{"compound": "BaVO3Cl", "space_group": "Pnma, #62", "method": "r²SCAN shifted to the HSE06 gap", "refractive index at long wavelengths": 1.99, "electronic permittivity": 3.97, "refractive index at 589 nm": 2.05, "birefringence at long wavelengths": 0.115, "birefringence at 589 nm": 0.139, "Abbe number": 25}
{"compound": "rhombohedral BiAlO3", "space_group": "R3c, #161", "method": "r²SCAN shifted to the HSE06 gap", "refractive index at long wavelengths": 2.29, "electronic permittivity": 5.23, "refractive index at 589 nm": 2.36, "birefringence at long wavelengths": 0.046, "birefringence at 589 nm": 0.060, "Abbe number": 23}
{"compound": "TlHgO", "space_group": "C2/m, #12", "method": "r²SCAN+rVV10 shifted to the HSE06 gap", "refractive index at long wavelengths": 2.85, "electronic permittivity": 8.11, "refractive index at 589 nm": 3.42, "birefringence at long wavelengths": 0.172, "birefringence at 589 nm": 0.231, "onset of direct absorption at 1 per μm [eV]": 1.65}
{"compound": "Ba8AgBi5", "space_group": "I-4, #82", "method": "r²SCAN+rVV10 shifted to the HSE06 gap", "refractive index at long wavelengths": 3.39, "electronic permittivity": 11.5, "refractive index at 589 nm": 4.21, "birefringence at long wavelengths": 0.212, "birefringence at 589 nm": 0.219, "onset of direct absorption at 1 per μm [eV]": 1.23}
{"compound": "half-Heusler VCoSn", "method": "r²SCAN shifted to the HSE06 gap", "refractive index at long wavelengths": 4.91, "electronic permittivity": 24.1, "refractive index at 589 nm": 7.07, "onset of direct absorption at 1 per μm [eV]": 1.81, "calculated onset above band gap [eV]": 0.49, "onset of direct absorption at 10 per μm [eV]": 1.81}
{"compound": "ZnHfCl6", "space_group": "P-31c, #163", "method": "r²SCAN+rVV10 shifted to the HSE06 gap", "refractive index at long wavelengths": 1.88, "electronic permittivity": 3.54, "refractive index at 589 nm": 1.92, "birefringence at long wavelengths": 0.038, "birefringence at 589 nm": 0.044, "Abbe number": 31}
{"compound": "Rb2GdTbS4", "space_group": "P-3m1, #164", "method": "r²SCAN+rVV10 shifted to the HSE06 gap", "refractive index at long wavelengths": 2.17, "electronic permittivity": 4.69, "refractive index at 589 nm": 2.27, "birefringence at long wavelengths": 0.091, "birefringence at 589 nm": 0.116, "Abbe number": 15}
{"compound": "Fr3Mg2F7", "space_group": "I4/mmm", "method": "r²SCAN shifted to the HSE06 gap", "refractive index at long wavelengths": 1.59, "electronic permittivity": 2.52, "refractive index at 589 nm": 1.60, "birefringence at long wavelengths": 0.001, "birefringence at 589 nm": 0.001, "Abbe number": 80}
{"compound": "C8H10BrN3O2", "space_group": "Cc, #9", "method": "r²SCAN+rVV10 shifted to the HSE06 gap", "refractive index at long wavelengths": 1.79, "electronic permittivity": 3.22, "refractive index at 589 nm": 1.85, "birefringence at long wavelengths": 0.242, "birefringence at 589 nm": 0.260, "Abbe number": 17}
{"compound": "Tl2Cr2GeS6", "space_group": "C2/m, #12", "method": "r²SCAN shifted to the HSE06 gap", "refractive index at long wavelengths": 3.00, "electronic permittivity": 9.00, "refractive index at 589 nm": 3.65, "birefringence at long wavelengths": 0.043, "birefringence at 589 nm": 0.158, "onset of direct absorption at 1 per μm [eV]": 1.79}
{"compound": "Gd2SiAt2", "space_group": "P-3m1, #164", "method": "r²SCAN+rVV10 shifted to the HSE06 gap", "refractive index at long wavelengths": 3.63, "electronic permittivity": 13.2, "refractive index at 589 nm": 2.49, "birefringence at long wavelengths": 0.987, "birefringence at 589 nm": 1.371, "onset of direct absorption at 1 per μm [eV]": 0.72}
{"compound": "C18H14O", "space_group": "P-1", "method": "r²SCAN+rVV10 shifted to the HSE06 gap", "refractive index at long wavelengths": 1.94, "electronic permittivity": 3.77, "refractive index at 589 nm": 2.10, "birefringence at long wavelengths": 0.511, "birefringence at 589 nm": 0.656, "onset of direct absorption at 1 per μm [eV]": 2.61}
{"compound": "Na2CuPdF8", "space_group": "Cmmm, #65", "method": "r²SCAN shifted to the HSE06 gap", "refractive index at long wavelengths": 1.60, "electronic permittivity": 2.56, "refractive index at 589 nm": 1.64, "birefringence at long wavelengths": 0.175, "birefringence at 589 nm": 0.217, "Abbe number": 21}
{"compound": "RbCr3O8", "space_group": "C2/m, #12", "method": "r²SCAN+U shifted to the HSE06 gap", "refractive index at long wavelengths": 2.07, "electronic permittivity": 4.29, "refractive index at 589 nm": 2.19, "birefringence at long wavelengths": 0.050, "birefringence at 589 nm": 0.091, "Abbe number": 11}
{"compound": "PbCd2CoF8", "space_group": "P2/m, #10", "method": "r²SCAN+U shifted to the HSE06 gap", "refractive index at long wavelengths": 1.68, "electronic permittivity": 2.84, "refractive index at 589 nm": 1.71, "birefringence at long wavelengths": 0.012, "birefringence at 589 nm": 0.013, "Abbe number": 43}
{"compound": "PbS", "space_group": "Cmcm, #63", "expt.": "PbS (Fm-3m): refractive index 4.29 (at 619.9 nm); PbS (NaCl type, Fm-3m): electronic permittivity 17.2 (300 K)", "method": "r²SCAN+rVV10 shifted to the HSE06 gap", "refractive index at long wavelengths": 3.45, "electronic permittivity": 11.9, "refractive index at 589 nm": 4.35, "birefringence at long wavelengths": 0.457, "birefringence at 589 nm": 0.910, "onset of direct absorption at 1 per μm [eV]": 1.73}
{"compound": "CsGdMnSe3", "space_group": "Cmcm", "method": "r²SCAN+rVV10 shifted to the HSE06 gap", "refractive index at long wavelengths": 2.26, "electronic permittivity": 5.12, "refractive index at 589 nm": 2.40, "birefringence at long wavelengths": 0.171, "birefringence at 589 nm": 0.242, "Abbe number": 11}
{"compound": "wurtzite-derived MgGeN2", "method": "r²SCAN shifted to the HSE06 gap", "refractive index at long wavelengths": 2.09, "electronic permittivity": 4.38, "refractive index at 589 nm": 2.14, "birefringence at long wavelengths": 0.022, "birefringence at 589 nm": 0.026, "Abbe number": 31}
{"compound": "LiMnNp2O8", "space_group": "Cmmm", "method": "r²SCAN shifted to the HSE06 gap", "refractive index at long wavelengths": 2.33, "electronic permittivity": 5.43, "refractive index at 589 nm": 2.45, "birefringence at long wavelengths": 0.322, "birefringence at 589 nm": 0.365, "onset of direct absorption at 1 per μm [eV]": 2.94}
{"compound": "Cs2Cu2USe4", "space_group": "C2/m", "method": "r²SCAN+rVV10 shifted to the HSE06 gap", "refractive index at long wavelengths": 2.48, "electronic permittivity": 6.13, "refractive index at 589 nm": 2.87, "birefringence at long wavelengths": 0.324, "birefringence at 589 nm": 0.671, "onset of direct absorption at 1 per μm [eV]": 2.21}
{"compound": "SrBi2HfO6", "space_group": "R3, #146", "method": "r²SCAN shifted to the HSE06 gap + SOC", "refractive index at long wavelengths": 2.26, "electronic permittivity": 5.12, "refractive index at 589 nm": 2.37, "birefringence at long wavelengths": 0.063, "birefringence at 589 nm": 0.083, "Abbe number": 15}
{"compound": "hexagonal RbZnF3", "space_group": "P63/mmc", "expt.": "RbZnF3 (Pm-3m): refractive index 1.508 (powder, at 589 nm, grain immersion)", "method": "r²SCAN shifted to the HSE06 gap", "refractive index at long wavelengths": 1.49, "electronic permittivity": 2.23, "refractive index at 589 nm": 1.50, "birefringence at long wavelengths": 0.002, "birefringence at 589 nm": 0.002, "Abbe number": 96}
{"compound": "MgHgSe2", "space_group": "P3m1, #156", "method": "r²SCAN+rVV10 shifted to the HSE06 gap", "refractive index at long wavelengths": 2.87, "electronic permittivity": 8.26, "refractive index at 589 nm": 3.15, "birefringence at long wavelengths": 0.345, "birefringence at 589 nm": 0.522, "onset of direct absorption at 1 per μm [eV]": 1.17}
{"compound": "Rb2TcI4Br2", "space_group": "I4/mmm", "method": "r²SCAN+rVV10 shifted to the HSE06 gap", "refractive index at long wavelengths": 2.24, "electronic permittivity": 5.02, "refractive index at 589 nm": 2.70, "birefringence at long wavelengths": 0.154, "birefringence at 589 nm": 0.419, "onset of direct absorption at 1 per μm [eV]": 2.20}
{"compound": "KLaPdO3", "space_group": "C2/m, #12", "method": "r²SCAN shifted to the HSE06 gap", "refractive index at long wavelengths": 2.15, "electronic permittivity": 4.64, "refractive index at 589 nm": 2.26, "birefringence at long wavelengths": 0.287, "birefringence at 589 nm": 0.384, "onset of direct absorption at 1 per μm [eV]": 3.28}
{"compound": "CuTcO4Br", "space_group": "P-1, #2", "method": "r²SCAN shifted to the HSE06 gap", "refractive index at long wavelengths": 2.36, "electronic permittivity": 5.57, "refractive index at 589 nm": 3.68, "birefringence at long wavelengths": 0.624, "birefringence at 589 nm": 2.840, "onset of direct absorption at 1 per μm [eV]": 2.02}
{"compound": "PaTaO5", "space_group": "C2/c", "method": "r²SCAN shifted to the HSE06 gap", "refractive index at long wavelengths": 2.11, "electronic permittivity": 4.45, "refractive index at 589 nm": 2.16, "birefringence at long wavelengths": 0.128, "birefringence at 589 nm": 0.134, "Abbe number": 28}
{"compound": "C16H16BrNO2", "space_group": "P-1, #2", "method": "r²SCAN+rVV10 shifted to the HSE06 gap", "refractive index at long wavelengths": 1.77, "electronic permittivity": 3.12, "refractive index at 589 nm": 1.80, "birefringence at long wavelengths": 0.211, "birefringence at 589 nm": 0.241, "Abbe number": 28}
{"compound": "Tl2TaSCl5", "space_group": "I4mm, #107", "method": "r²SCAN+rVV10 shifted to the HSE06 gap", "refractive index at long wavelengths": 2.18, "electronic permittivity": 4.77, "refractive index at 589 nm": 2.29, "birefringence at long wavelengths": 0.097, "birefringence at 589 nm": 0.134, "Abbe number": 15}
{"compound": "C16H18NO3P", "space_group": "P-1", "method": "r²SCAN+rVV10 shifted to the HSE06 gap", "refractive index at long wavelengths": 1.73, "electronic permittivity": 2.98, "refractive index at 589 nm": 1.76, "birefringence at long wavelengths": 0.280, "birefringence at 589 nm": 0.313, "Abbe number": 28}
{"compound": "SrMoN3", "space_group": "P1, #1", "method": "r²SCAN shifted to the HSE06 gap", "refractive index at long wavelengths": 2.86, "electronic permittivity": 8.16, "refractive index at 589 nm": 3.07, "birefringence at long wavelengths": 0.412, "birefringence at 589 nm": 0.666, "onset of direct absorption at 1 per μm [eV]": 1.62}
{"compound": "CaLa2Te4", "space_group": "P2/m, #10", "method": "r²SCAN+rVV10 shifted to the HSE06 gap", "refractive index at long wavelengths": 2.70, "electronic permittivity": 7.28, "refractive index at 589 nm": 3.35, "birefringence at long wavelengths": 0.125, "birefringence at 589 nm": 0.491, "onset of direct absorption at 1 per μm [eV]": 2.11}